Volume: calculated and measured

K2Cd(SeCN)4·2H2O (C2/c): calculated: r2SCAN+rVV10 18.07 Å³/atom | experiment: 18.75 Å³/atom (170 K, diffraction)
ErCrO3 (Pnma): calculated: DFT (r2SCAN) 10.69 Å³/atom; DFT-PBEsol 10.61 Å³/atom; MACE-MPA-0 (machine-learned potential) 11.23 Å³/atom; r2SCAN+U 10.73 Å³/atom; DFT-PBE 10.91 Å³/atom; rigid-ion Morse (force field) 11.1 Å³/atom; r2SCAN+U+rVV10 10.64 Å³/atom | experiment: 10.83 Å³/atom (diffraction)
LiNbS2 (P63/mmc): calculated: HSE06+D3 14.62 Å³/atom | experiment: 15.49 Å³/atom (diffraction)
GdAsTe (Pnma): calculated: r2SCAN+rVV10 25.56 Å³/atom; DFT (r2SCAN) 25.97 Å³/atom | experiment: 25.32 Å³/atom (153 K, diffraction)
ushkovite (MgFe2(PO4)2(OH)2·8H2O): calculated: r2SCAN+U 8.54 Å³/atom | experiment: 8.58 Å³/atom (diffraction)
PrB6 (Pm-3m): calculated: RPBE 10.38 Å³/atom; LAK 10.26 Å³/atom; DFT (r2SCAN) 10.14 Å³/atom; PBE0 10.06 Å³/atom; DFT-PBEsol 9.99 Å³/atom; hybrid DFT (HSE06) 10.07 Å³/atom; DFT-PBE 10.18 Å³/atom; vdW-DF3-opt2 10.06 Å³/atom | experiment: 10.00 Å³/atom (diffraction)
MgMo2O7 (P21/c): calculated: SCAN 15.63 Å³/atom; r2SCAN+U 15.84 Å³/atom; r2SCAN+rVV10 14.92 Å³/atom; DFT (r2SCAN) 15.83 Å³/atom; hybrid DFT (HSE06) 16.25 Å³/atom | experiment: 15.68 Å³/atom (diffraction)
Ta3S2 (Aem2): calculated: r2SCAN+rVV10 18.12 Å³/atom; DFT-PBE 18.48 Å³/atom; MACE-MPA-0 (machine-learned potential) 18.38 Å³/atom; DFT (r2SCAN) 18.33 Å³/atom; CHGNet 0.3.0 (machine-learned potential) 18.45 Å³/atom; r2SCAN-L 18.47 Å³/atom | experiment: 18.05 Å³/atom (diffraction)